Calculated properties

Within rev-vdW-DF2, h-BN in P63/mmc, No. 194 (+1% biaxial strain in the (0001) plane) is found to have a V/N of 9 Å3/atom. When unstrained BN (P63/mmc) is measured, the volume is 9.04 Å³/atom (diffraction).